Simulation summary

We ran PBE+D3(BJ) on hafnium pentatelluride (HfTe₅) [No. 63] and found that its lattice parameter a is 3.952 angstrom, its b-axis lattice constant is 14.26 angstrom, its lattice parameter c is 13.51 angstrom, its mass density is 7.123 g/cc, its mean distance to the closest neighbouring atom is 2.886 angstrom and its mean interlayer d-spacing is 7.128 angstrom. When it is measured, a = 3.974, b = 14.492, c = 13.73 Å (diffraction, on the paper's own axes) and the density is 6.806 g/cm³ (298 K, pycnometry).